Computed values

According to rev-vdW-DF2, monoclinic Mo3WSTe7 in Pm has a D(E) averaged from about 0.4 eV below to about 0.4 eV above EF of 0.346 states/eV per atom.

At the GGA-PBEsol level, LiBi6Se8 in R-3 (on the lattice of LiMo6Se8) shows a D(E) averaged from about 0.4 eV below to about 0.4 eV above EF of 0.370 states/eV per atom.

According to optB88-vdW, tetragonal MoReO6 in P42_12 ((100) biaxial strain, ε = -3%) has a D(E) averaged from about 0.4 eV below to about 0.4 eV above EF of 0.150 states/eV per atom.

According to GGA-PBEsol, orthorhombic Ta3SbSe16I2 in F222 (same cell size and shape as Ta3NbSe16I2) has a D(E) averaged from about 0.4 eV below to about 0.4 eV above EF of 0.313 states/eV per atom.

At the BLYP level, Zr5Sn3 in P63/mcm shows a D(E) averaged from about 0.4 eV below to about 0.4 eV above EF of 0.736 states/eV per atom.

In experiments on Fe6TiGe6 (P6/mmm), the ordered moment is 1.68 μB (for Fe, 2 K, powder neutron diffraction). According to GGA-PBEsol, hexagonal Fe6TiGe6 in P6/mmm has a D(E) averaged from about 0.4 eV below to about 0.4 eV above EF of 0.940 states/eV per atom, a spin polarization around the Fermi energy of -20.49 % and a max. atomic spin moment ms of 1.774 Bohr magnetons.

At the GGA-PBE level, orthorhombic NbHf3O8 in Pmm2 (remark: doubtful) shows a D(E) averaged from about 0.4 eV below to about 0.4 eV above EF of 0.308 states/eV per atom.

When unstrained Cr2CuSe4 (Fd-3m) is measured, the ordered moment is 2.81 μB (for Cr, neutron diffraction). According to GGA-PBE, spinel Cr2CuSe4 (+1.6% uniaxial deformation along [001]) has a D(E) averaged from about 0.4 eV below to about 0.4 eV above EF of 0.344 states/eV per atom, a spin polarization around the Fermi energy of 66.59 % and a max. atomic spin moment ms of 2.614 Bohr magnetons.

According to DFT-LDA, WNb3S8 in P-6m2 (+2% biaxial strain in the (0001) plane) (remark: doubtful) has a D(E) averaged from about 0.4 eV below to about 0.4 eV above EF of 0.529 states/eV per atom.

According to optB88-vdW, GePtS2Se2 in P3m1 (+3% biaxial strain in the (0001) plane) (remark: doubtful: the average over energy may be far from the value at the Fermi level itself, and can even change the other way) has a D(E) averaged from about 0.4 eV below to about 0.4 eV above EF of 0.207 states/eV per atom.

At the GGA-PBE level, orthorhombic NbZrO4 in P2_12_12 (same cell size and shape as ZrTiO4) (remark: doubtful: a missing or small moment may come from starting with too little spin, or none) shows a D(E) averaged from about 0.4 eV below to about 0.4 eV above EF of 0.508 states/eV per atom.

According to GFN1-xTB (tight binding), NbW2MoS8 in P3m1 (+1% biaxial strain in the (0001) plane) has a D(E) averaged from about 0.4 eV below to about 0.4 eV above EF of 0.257 states/eV per atom, a total energy per atom referenced to zero strain of 2.205 meV atom⁻¹ and an average in-plane normal stress (+ tensile, − compressive) of 1.949 GPa.

According to GGA-PBEsol, hexagonal Bi2Mn2Ba2O in P6_3/mmc (remark: not the ground state) has a D(E) averaged from about 0.4 eV below to about 0.4 eV above EF of 0.406 states/eV per atom, a spin polarization around the Fermi energy of -27.17 % and a max. atomic spin moment ms of 3.505 Bohr magnetons.

According to GGA-PBEsol, orthorhombic K4P3 in Cmcm (same cell size and shape as K4As3) has a D(E) averaged from about 0.4 eV below to about 0.4 eV above EF of 0.262 states/eV per atom.

According to GGA-PBEsol, monoclinic ordered TiSe1.25Te0.75 in Pm (same cell size and shape as Mo4Se5Te3) has a D(E) averaged from about 0.4 eV below to about 0.4 eV above EF of 0.634 states/eV per atom.

At the GGA-PBE level, monoclinic ordered Hf0.125Ti0.875Si in Cm (under uniaxial strain of -2.4% in the [010] direction, other dimensions fixed) shows a D(E) averaged from about 0.4 eV below to about 0.4 eV above EF of 0.395 states/eV per atom.